Computed values

(112̄0)-oriented NiCo surface in P6̄m2, 7.4 Å thick; DFT-LDA; near-Fermi-level density of states (DOS, window half-width ≈ 0.2 eV): 1.476 states/eV per atom; spin polarization around the Fermi energy: -80.17 %; largest on-site spin moment: 1.869 μ_B
Al₈Fe₄Lu in I4/mmm; r2SCAN meta-GGA; near-Fermi-level density of states (DOS, window half-width ≈ 0.4 eV): 0.463 states/eV per atom; spin polarization around the Fermi energy: -39.40 %; largest on-site spin moment: 1.962 μ_B [observed: ordered moment 1.3 μB (for Fe)]
YPd4Sb2 in P42/mnm, (001) surface, 6.5 Å film; DFT (PBEsol); surface formation energy: 1.31 J m-2
(110)-oriented Cs₅F₄Cl surface in C2/m, 8.1 Å thick; r2SCAN+SOC; IP: 5.47 eV
Bi₂CuTi₄ in C2/c, neutral vacancy on the Bi sublattice, 28-atom supercell, referenced to the pure elements; SOGGA (remark: doubtful: it includes the strain energy of another functional's geometry); defect formation energy: 3.43 eV
Zn₂Au₂Pt₃Pd in I4mm; PET-OMat-S (machine-learned potential); formation energy from the elements: -0.31 eV atom⁻¹
LaO3 in Cmcm, (001) surface, 4.2 Å film; r2SCAN meta-GGA; E_vac − E_CBM: 3.91 eV
Al₂Ga₂Rh₃ in R3̄m; HISS+SOC; calculated band gap: 0.00 eV
(110)-oriented Al₃NiPtRu surface in P4mm, 4.3 Å thick; r2SCAN+rVV10; near-Fermi-level density of states (DOS, window half-width ≈ 0.2 eV): 0.660 states/eV per atom
CoTi2Si2 in P4/mbm; DFT (PBEsol); elastic tensor component C33: 292.3 GPa; elastic tensor component C44: 141.2 GPa; Hill-averaged Poisson ratio: 0.225; aggregate compressional wave velocity VP: 8.100 km/s; transverse acoustic velocity vT in polycrystalline form: 4.824 km/s; Debye temperature (elastic): 668.9 K
Cr₃W, (110) slab, ≈8-Å-thick layer; HSE06 hybrid DFT; near-Fermi-level density of states (DOS, window half-width ≈ 0.2 eV): 0.644 states/eV per atom
(110)-oriented PdTiZr surface in P4/mmm, 9.0 Å thick; r2SCAN+D3(BJ)-ATM; surface formation energy: 2.10 J m-2
chalcopyrite BeGeN₂; OFR2; CBM effective mass: 0.37 mₑ
Pd2SeS3 in P21, As substituting for Se, 1 in 4; r2SCAN+rVV10; ΔE_sub: 0.08 eV
SrCaO2 in P4/mmm, P substituting for O (next to 2 Ca and 4 Sr), 1 in 16; LMBJ; total magnetic moment per cell: 1 μ_B; largest on-site spin moment: 0.426 μ_B
Lu2TaNbO8 in P2; MACE-MPA-0 (machine-learned potential); bulk modulus B0: 112 GPa